Compound; Space group; System; Functional; Calculated band gap [eV]; observed
TiNb₅C₃; R3; -; HSE06; 0.00; -
Ag₄In₄Se₅S₃; P1; biaxially strained by -1% in the (001) plane; sX-LDA; 1.18; -
Mg₂HfAsO₆; R3; -; PBEsol; 0.00; -
CaSrSc₄O₈; P3̄1m; -; SCAN+rVV10; 3.90; -
LiLu₂NbO₆; P2₁/c; biaxially strained by -1.6% in the (010) plane; HSE06; 5.25; -
Pb2Cd2SeTe3; I4/mmm; -; r2SCAN; 0.00; -
ZrAg₃; Pm3̄m; constrained to the VAg₃ lattice; r²SCAN+rVV10; 0.00; -
Pb₃Cd₃SSe₅; P3m1; -; HSE06; 1.50; -
C₁₈H₁₀Cl₂O₂S₂; P1̄; -; LAK; 1.50; optical gap = 2.08 eV (295 K, optical spectroscopy)
TaRuCoGa; F4̄3m; (111) plane strained biaxially by +2%, remaining dimensions unchanged; LDA (VWN); 0.00; -
Ba₂MgSe₂F₂; P4̄m2; constrained to the Ba₂CdSe₂F₂ lattice; HSE12; 3.84; -
β-PbO; Pbcm; +1.6% axial strain in the [001] direction; CAM-B3LYP; 5.87; unstrained PbO (massicot (β), Pbcm): band gap = 2.8 eV (approximate value)
Hf₃TiO₈; Cmmm; -; r2SCAN; 2.06; -
FeMnCo₂Ni₈; P3̄1m; -; HISS; 0.00; -
Sc2ZrPd; P4/mmm; +1% biaxial strain in the (001) plane; PBEsol; 0.00; -
Sc₆In₂CN; P4/mmm; -; LDA; 0.00; -
Mo₂Ag₂CoAl₃; P4mm; -; PBEsol+SOC; 0.00; -
Hg₇Cu; Cmmm; -; HSE06; 0.00; -
Sr₂HfZrF₁₂; C222; -; HSE06; 8.88; -
CuNiO2; I4122; +2% biaxial strain in the (100) plane; HISS; 0.00; CuNiO2 (phase not stated): band gap = 2.4 eV (sol-gel film, grain size 115 nm)
NiMoF6; R-3; +2.4% uniaxial strain along [0001]; HSE06; 2.31; -
Li₅SbO₅; C2/m; -; r²SCANh; 4.80; -
HgAlSbS; R3m; -; HSEsol; 0.31; -
Zr₃ReAl₃Si₂; P6̄2m; -; LDA (VWN); 0.00; -